Computed values

## alpha-gallium nitride, -2% uniaxial strain parallel to [0001]
PET-OMAD-S (machine-learned potential) results
volume: 11.2 Å³/atom
measured: unstrained GaN (P63mc): volume 11.52 Å³/atom (diffraction)

## ordered PdTe0.5Se1.5 (space group P2_1, no. 4), -1% uniaxial strain parallel to [001]
DFT (PBEsol) results
volume: 20.4 Å³/atom

## BaMgS2 (space group R-3m, no. 166)
DFT (PBE) results
bulk modulus: 53 GPa

## ordered Mg0.25Cd0.25Zn0.5O (space group Cm, no. 8)
DFT (PBE) results
hole mass (harmonic mean over directions): 0.540 m_e

## ordered Cd0.5Zn0.5Te0.875Se0.125 (space group P3m1, no. 156)
PET-OMat-S (machine-learned potential) results
lowest optical phonon at the zone centre (negative if imaginary): 27.67 cm⁻¹

## ordered Mo0.5W0.5O2 (space group Pc, no. 7)
HSEsol results
calculated band gap: 0.00 eV

## ordered HgS0.8Se0.2 (space group Imm2, no. 44)
DFT (PBEsol) results
remark: doubtful: two programs disagree under PBEsol
energy of formation: -0.18 eV/atom

## ordered LiZnP0.5As0.5 (space group R3m, no. 160), +3.6% (0001) biaxial strain, out-of-plane dimension fixed
HSE06@PBE results
calculated smallest direct gap: 1.259 eV

## ZrSi3Ge4 (space group P3m1, no. 156)
rSCAN results
remark: doubtful: the gap is so narrow that the bands may be inverted
hole mass (harmonic mean over directions): 0.236 m_e

## Ba2NdIn (space group Fm-3m)
DFT (PBE) results
density: 5.351 g/cm³
mean distance to the nearest neighbour: 3.775 Å
lattice constant a: 8.718 Å
mean distance from the Ba site to its 8 nearest neighbours: 3.775 Å

## ordered Cd0.5Hg0.5S (space group F-43m, no. 216)
DFT (PBEsol) results
volume: 25.1 Å³/atom

## KLaTi2O6 (space group I-42m), -1% uniaxial strain along [001]
PET-OMat-S (machine-learned potential) results
volume: 12.1 Å³/atom

## InScO3 (space group P3m1, no. 156)
DFT (LDA) results
mean electron mass: 0.37 m_e

## Si2CGe (space group Pmn2_1, no. 31), -2.25% (001) biaxial strain, out-of-plane dimension fixed
DFT (LDA) results
density of states within about 0.2 eV of the Fermi level: 0.132 states/eV per atom

## AuAlS3 (space group Cc, no. 9)
DFT (PBEsol) results
volume: 19.4 Å³/atom

## W2TeO9 (space group P4/mmm, no. 123)
PET-OMat-S (machine-learned potential) results
lowest optical phonon at the zone centre (negative if imaginary): 35.06 cm⁻¹